{"compound": "HfNbCN", "space_group": "R3m", "system": "ε = +3% along [11̄00], all other strain components zero", "method": "DFT (r2SCAN)", "average DOS within approximately ±0.2 eV of the Fermi level [states/eV per atom]": 0.339, "⟨v_F⟩ [10⁵ m/s]": 6.505, "ΔE vs. the undeformed cell [meV atom⁻¹]": 16.05, "uniaxial stress (tension positive) [GPa]": 14.71}
{"compound": "ordered Ge₀.₅Si₂.₅N₄", "space_group": "R3̄m", "method": "SevenNet-l3i5+D3(BJ) (machine-learned potential)", "E_f [eV atom⁻¹]": -0.96}
{"compound": "B₂CS", "space_group": "P3m1", "method": "DFT (LDA)", "remark": "doubtful: it relaxed to a cell whose proportions differ from the given one's by over 8%", "C13 [GPa]": 63.65, "C33 [GPa]": 207.0, "C44 [GPa]": 152.2, "Poisson's ratio from the Hill-averaged bulk and shear moduli": 0.121, "longitudinal wave speed c_L in a polycrystal [km s⁻¹]": 11.46, "v_t (polycrystal) [km s⁻¹]": 7.528}
{"compound": "Sn2GaNbO6", "space_group": "P4/mmm", "method": "DFT-PBE", "directional harmonic mean hole mass ⟨1/m_h*⟩⁻¹ [m0]": 0.379}
{"compound": "Pb2HfTiO6", "space_group": "Pmm2", "system": "+0.5% biaxial strain in the (100) plane", "method": "DFT-PBEsol", "ΔE vs. the undeformed cell [meV atom⁻¹]": 0.356, "avg. in-plane stress (+ = tension) [GPa]": 1.126}
{"compound": "Ba₂OTe", "space_group": "R3̄m", "method": "DFT-PBE", "mean high-frequency relative permittivity": 5.988, "direction-averaged n(0)": 2.447, "lowest q = 0 optical phonon frequency ν_opt (minus sign if imaginary) [cm-1]": 17.38}
{"compound": "Mn-Fe-Pt compound MnFePt₆", "space_group": "P4/mmm", "system": "+1% uniaxial strain parallel to [110]", "method": "DFT-PBEsol", "average DOS within approximately ±0.2 eV of the Fermi level [states/eV per atom]": 0.825, "spin polarisation near the Fermi level [%]": -5.93, "maximum site-projected spin moment [μ_B]": 3.721, "ΔE vs. the undeformed cell [meV atom⁻¹]": 1.223, "uniaxial stress (tension positive) [GPa]": 2.738}
{"compound": "ordered BiTe₀.₅Se₀.₅", "space_group": "P3m1", "method": "DFT (LDA)", "remark": "doubtful: the gap is so narrow that the bands may be crossed or inverted", "calculated lowest direct band-gap energy E_dir [eV]": 0.084}
{"compound": "Mg14AlBi", "space_group": "P-6m2", "method": "DFT-PBEsol", "calculated bandgap energy [eV]": 0.00}
{"compound": "CdI2-type FeBr₂", "space_group": "P3̄m1", "method": "rev-vdW-DF2", "net spin moment [μ_B/atom]": 0.00, "measured": "saturation moment per atom 1.416 μB (in a saturating field, 4.2 K, magnetization above the metamagnetic transition at 3.15 T)"}
{"compound": "Sn₂ZrTiO₆ (tin zirconium titanium oxide)", "space_group": "Pmm2", "system": "-1.5% uniaxial strain parallel to [010]", "method": "DFT-PBEsol", "electron band mass [m0]": 0.32}
{"compound": "MgSiO₃", "space_group": "R3c", "system": "-2.4% uniaxial strain parallel to [11̄00]", "method": "HSE06@PBE", "calculated lowest direct band-gap energy E_dir [eV]": 7.649, "measured": "unstrained MgSiO3 (enstatite, Pbca): band gap 8.8 eV (300 K, normal-incidence specular reflectance)"}
{"compound": "In₂Ge₂O₅", "space_group": "P3̄m1", "method": "DFT (r2SCAN)", "remark": "doubtful", "mean high-frequency relative permittivity": 7.582, "direction-averaged n(0)": 2.753}
{"compound": "WMo₂N₃ (tungsten molybdenum nitride)", "space_group": "Cmc2₁", "system": "under 2.5 GPa pressure", "method": "DFT (r2SCAN)", "mean atomic volume [Å^3/atom]": 10.0}
{"compound": "BeCdSeTe", "space_group": "P3m1", "method": "DFT-PBEsol", "density [g/cm3]": 5.450, "average nearest-neighbour interatomic distance [Å]": 2.380, "cell length a [Å]": 4.106, "unit cell dimension c [Å]": 6.844, "average distance from the Be site to its 4 nearest neighbors [Å]": 2.423}
{"compound": "SrAl₂HfO₆ (strontium aluminum hafnium oxide)", "space_group": "P4/mmm", "method": "optB88-vdW", "remark": "doubtful: it includes the strain energy of another functional's geometry", "E_f [eV atom⁻¹]": -3.30}